{"compound": "Y3InS6", "space_group": "R3", "method": "WC", "ΔHf [eV/atom]": -1.7}
{"compound": "Mo3S3Se2Te", "space_group": "P3m1", "method": "GFN1-xTB (tight binding)", "remark": "doubtful: it relaxed to a cell whose proportions differ from the given one's by over 8%", "stiffness matrix element C13 [GPa]": 15.72, "stiffness matrix element C33 [GPa]": 105.3, "stiffness matrix element C44 [GPa]": 14.06, "Hill-averaged Poisson ratio": 0.251}
{"compound": "CdGa2S4", "space_group": "P-42m", "method": "hybrid DFT (HSE06)", "computed smallest direct gap [eV]": 2.878, "VRH shear modulus G [GPa]": 24.67, "Young's modulus (Voigt–Reuss–Hill average) [GPa]": 64.19, "stiffness matrix element C11 [GPa]": 81.30, "stiffness matrix element C12 [GPa]": 59.65, "stiffness matrix element C13 [GPa]": 35.84, "experiment": "CdGa2S4 (thiogallate, I-4): smallest direct gap 3.25 eV (300 K, forbidden transition, optical)"}
{"compound": "ScPt6Zn", "space_group": "P4/mmm", "method": "DFT (r2SCAN)", "average volume per atom [Å^3/atom]": 15}
{"compound": "SrAu2O2", "space_group": "I4_1/amd", "method": "DFT (r2SCAN)", "harmonic average of the effective mass of holes over crystal directions [m_0]": 0.360}
{"compound": "NaCuS", "space_group": "P6_3/mmc", "method": "DFT (PBEsol)", "minimum optical phonon frequency ω_min at the Γ point (imaginary modes negative) [1/cm]": 63.40, "κl,avg (300 K) [W m⁻¹ K⁻¹]": 3.629, "lattice thermal conductivity perpendicular to the c axis at 300 K [W m⁻¹ K⁻¹]": 4.787, "c-axis phonon thermal conductivity κph at T = 300 K [W m⁻¹ K⁻¹]": 1.313, "Tr(κL)/3 at 300 K with zero isotopic mass variance [W m⁻¹ K⁻¹]": 3.672}
{"compound": "BaTa2P2", "space_group": "I4/mmm", "system": "on the lattice of BaV2P2", "method": "DFT (r2SCAN)", "average nearest-neighbor distance [Å]": 2.661, "mean bond length between the Ta site and its 8 nearest neighbours [Å]": 2.609}
{"compound": "CsAgOsO4", "space_group": "I-4", "system": "on the lattice of CsNaOsO4", "method": "DFT (r2SCAN)", "minimum optical phonon frequency ω_min at the Γ point (imaginary modes negative) [1/cm]": 50.04}
{"compound": "TiPd2Sb", "space_group": "P4/mmm", "method": "DFT (PBEsol)", "average volume per atom [Å^3/atom]": 16}
{"compound": "RbFeTe2", "space_group": "C2/c", "method": "DFT (PBEsol)", "VRH shear modulus G [GPa]": 7.16, "Young's modulus (Voigt–Reuss–Hill average) [GPa]": 18.77, "highest zone-center phonon frequency of the computed cell [1/cm]": 254.2, "maximum local spin moment [μB]": 2.788, "Hill-averaged Poisson ratio": 0.311, "longitudinal wave velocity of the polycrystalline aggregate [km/s]": 2.281}
{"compound": "Zr2Au3In2", "space_group": "R-3m", "method": "SevenNet-l3i5 (machine-learned potential)", "remark": "doubtful: it relaxed to a cell whose proportions differ from the given one's by over 8%", "stiffness matrix element C11 [GPa]": 129.1, "stiffness matrix element C12 [GPa]": 97.86, "stiffness matrix element C13 [GPa]": 83.96, "stiffness matrix element C33 [GPa]": 100.7, "stiffness matrix element C44 [GPa]": -1.92}
{"compound": "In4Ga3As7", "space_group": "R3m", "method": "optPBE-vdW", "computed band-gap energy [eV]": 0.0}
{"compound": "Y3Ru2In", "space_group": "P4/mmm", "system": "-1% biaxial strain in the (110) plane", "method": "DFT (PBEsol)", "minimum optical phonon frequency ω_min at the Γ point (imaginary modes negative) [1/cm]": 63.95}
{"compound": "Zn2SiGeSe6", "space_group": "R3", "system": "+0.75% uniaxial strain along [0001]", "method": "rVV10", "average volume per atom [Å^3/atom]": 23}
{"compound": "SrCaHf2N4", "space_group": "P4mm", "method": "DFT (PBEsol)", "computed band-gap energy [eV]": 1.5}
{"compound": "CoPtSi4", "space_group": "P4/mmm", "system": "at 6 GPa", "method": "DFT (r2SCAN)", "ρ × λ parallel to the c axis [10⁻¹⁶ Ω m²]": 17.57}
{"compound": "Cs5AuS2Se", "space_group": "P4/mmm", "method": "DFT (PBEsol)", "average ε∞": 3.467, "directionally averaged long-wavelength refractive index": 1.862}
{"compound": "Y2TeSe", "space_group": "P4mm", "system": "on the lattice of In2TeSe", "method": "DFT (PBEsol)", "resistivity ρ at 300 K [μΩ-cm]": 67}
{"compound": "Zr2ScFe3Pt6", "space_group": "C2/m", "method": "DFT (PBEsol)", "density of states within about 0.4 eV of the Fermi energy [states/eV per atom]": 0.621, "spin polarization ratio near the Fermi energy [%]": -78.03, "VRH shear modulus G [GPa]": 108.7, "Young's modulus (Voigt–Reuss–Hill average) [GPa]": 278.7, "highest zone-center phonon frequency of the computed cell [1/cm]": 267.1, "maximum local spin moment [μB]": 2.397}
{"compound": "Ru5Pt3", "space_group": "Amm2", "method": "DFT (LDA)", "remark": "doubtful: it includes the strain energy of another functional's geometry", "ΔHf [eV/atom]": 0.1}
{"compound": "InAl4N5", "space_group": "I-4", "method": "r2SCAN0", "computed band-gap energy [eV]": 5.2, "experiment": "Al0.8In0.2N (alloy, P63mc): band gap 4.24 eV (film, along c, 300 K, spectroscopic ellipsometry)"}
{"compound": "MoNb2W3", "space_group": "P4/mmm", "method": "hybrid DFT (HSE06)", "computed band-gap energy [eV]": 0.0}
{"compound": "rocksalt zirconium(III) nitride", "system": "+3% uniaxial strain along [111]", "method": "DFT (r2SCAN)", "density of states within about 0.2 eV of the Fermi energy [states/eV per atom]": 0.326, "mean magnitude of the group velocity on the Fermi surface [10⁵ m/s]": 10.01, "direction-averaged Drude plasma frequency [eV]": 8.609, "in-plane Drude plasma frequency [eV]": 8.636, "ħω_p,c [eV]": 8.555, "direction-averaged ρλ [10⁻¹⁶ Ω m²]": 7.041, "experiment": "ZrN (Fm-3m): plasma energy 7.35 eV (film, 295 K, Drude-Lorentz fit to published optical spectra), plasma energy 7.66 eV (film, 295 K, Drude-Lorentz fit to published optical spectra), plasma energy 8.08 eV (film, Drude-Lorentz fit to a published dielectric function)"}
{"compound": "LaPdIn2Si", "space_group": "Imm2", "method": "DFT (PBEsol)", "B0 [GPa]": 88}
{"compound": "RbNiBiF6", "space_group": "P3", "method": "PBEsol0", "average volume per atom [Å^3/atom]": 17}
{"compound": "RhCu2Zn3", "space_group": "P4/mmm", "method": "DFT (r2SCAN)", "density of states within about 0.2 eV of the Fermi energy [states/eV per atom]": 0.280, "direction-averaged Drude plasma frequency [eV]": 6.840, "in-plane Drude plasma frequency [eV]": 6.821, "ħω_p,c [eV]": 6.879, "direction-averaged ρλ [10⁻¹⁶ Ω m²]": 9.949, "bulk resistivity × MFP, basal plane [10⁻¹⁶ Ω m²]": 9.802}
{"compound": "BN", "space_group": "F-43m", "system": "+0.5% biaxial strain in the (111) plane", "method": "GLLB-SC", "computed smallest direct gap [eV]": 11.24, "experiment": "BN (hexagonal (layered), P63/mmc): smallest direct gap 6.42 eV (film, 300 K, photocurrent excitation spectroscopy)"}
{"compound": "CrB-type nickel monoboride", "method": "DFT (r2SCAN)", "average volume per atom [Å^3/atom]": 8, "experiment": "volume 8.02 Å³/atom (diffraction)"}
{"compound": "LiAgTe", "space_group": "Cmme", "method": "rSCAN", "computed smallest direct gap [eV]": 2.650}
{"compound": "MoIn2SbO8", "space_group": "Cmmm", "method": "DFT (PBEsol)", "remark": "not the ground state", "average volume per atom [Å^3/atom]": 12}
{"compound": "HgMgSe2", "space_group": "Pmc2_1", "system": "+3.6% biaxial strain in the (001) plane", "method": "hybrid DFT (HSE06)", "maximum first-shell Hg–neighbour separation r_max [Å]": 2.717, "relative change in the (001) interplanar spacing [%]": -2.930}
{"compound": "CaLa2SnN", "space_group": "P4/mmm", "method": "vdW-DF", "average volume per atom [Å^3/atom]": 27}